Calculated properties

kesterite Cu2ZnGeS4 [I-4] by HSEsol -> formation energy -0.61 eV/atom
alpha-uranium disilicide by SCAN -> volume 17.6 Å³/atom [lab value: volume 18.14 Å³/atom (diffraction)]
H2 Mg7 O16 Si4 [C2] by AM05 -> lattice constant a 10.255 Å, lattice constant b 11.649 Å, lattice constant c 5.690 Å, cell angle β 126.53 degrees
dithallium tritelluride [Cc] by r²SCAN+rVV10 -> formation energy -0.18 eV/atom [lab value: Tl2Te3 (C2/c): formation enthalpy -90.2 kJ/mol (at 298 K, by electromotive force measurements)]
HT-lithium cobalt dioxide by HSE06 -> lattice constant a 2.796 Å, lattice constant c 14.003 Å [lab value: a = 2.82, c = 14.06 Å (layered)]
MgO [Fm-3m], on the r2SCAN structure by CAM-B3LYP -> calculated band gap 9.93 eV [lab value: band gap 7.8 eV (direct)]
Gd1 Rh2 Si2 [I4/mmm] by PBE+D3 -> lattice constant a 4.026 Å, lattice constant c 9.938 Å [lab value: a = 4.042, c = 9.986 Å (ThCr2Si2-type tetragonal, powder X-ray diffraction)]
α-copper indium selenide by revTPSS -> elastic constant C33 75.6 GPa, elastic constant C44 29.1 GPa, elastic constant C66 28.9 GPa
lutetium monosilicide [Cmcm] by HSE06 -> formation energy -0.82 eV/atom
scheelite-type PbWO4 [I41/a], on the r2SCAN structure by G0W0 from r²SCAN -> calculated band gap 5.15 eV [lab value: optical gap 4.3 eV (exciton peak from polarized reflectivity)]
orthorhombic tungsten(IV) telluride by PBEsol -> spin moment of W 0.00 μB
1T-zirconium disulphide [P-3m1] by PBE -> lattice constant a 3.685 Å, lattice constant c 6.758 Å [lab value: a = 3.687, c = 5.862 Å (hexagonal)]
rutile nickelous fluoride by MS2 -> calculated band gap 3.15 eV [lab value: band gap 9.0 eV]
blue gold (AuIn2) by HSE06 -> isotropic shear modulus 22.6 GPa, isotropic Young's modulus 60.4 GPa, isotropic Poisson's ratio 0.337, elastic constant C11 87.4 GPa, elastic constant C12 49.0 GPa, elastic constant C13 49.0 GPa
inverse spinel CuFe2O4 [Imma] by r²SCAN+D3 (remark: D3 may have made this false) -> volume 10.4 Å³/atom
layered perovskite lanthanum dititanate [P2_1] by optB86b-vdW -> calculated band gap 2.87 eV [lab value: band gap 3.8 eV (monoclinic perovskite)]
zinc tungsten oxide [P2/c] by PBE+D3 -> highest phonon at Γ with LO-TO splitting 873 cm⁻¹
Nb2 O15 Pb2 Se4 [C2/c] by BLYP -> volume 17.4 Å³/atom [lab value: volume 15.45 Å³/atom (293 K, diffraction)]
Cu1 K2 Nb1 S4 [Fddd], on the r2SCAN+rVV10 structure by HSE06 with spin-orbit coupling -> calculated band gap 2.98 eV
B3 beryllium telluride by RPBE (remark: of the electrons alone, at long wavelengths) -> refractive index 2.70, birefringence 0.000 [lab value: refractive index 2.65 (at 589 nm)]
thallium selenide iodide [P4/mnc] by revPBE (remark: it relaxed far from the starting structure) -> volume 48.7 Å³/atom [lab value: volume 37.04 Å³/atom (diffraction)]
aluminium trichloride [C2/m] by HSE06 -> lattice constant a 5.975 Å, lattice constant b 10.349 Å, lattice constant c 6.994 Å, cell angle β 105.75 degrees [lab value: a = 5.914, b = 10.234, c = 6.148 Å (diffraction structure refinement, on the paper's own axes)]
hexagonal close-packed rhenium by RPBE -> longitudinal speed of sound 5.33 km/s, transverse speed of sound 2.88 km/s, Debye temperature 386 K [lab value: longitudinal speed of sound 5.36 km/s (298 K), transverse speed of sound 2.89 km/s (polycrystal), Debye temperature 430 K (compiled low-temperature limit)]
Cu2 O2 Pb1 [C2/c], on the r2SCAN structure by LC-ωPBE -> calculated least direct gap 6.56 eV [lab value: band gap 1.7 eV (powder, optical measurement)]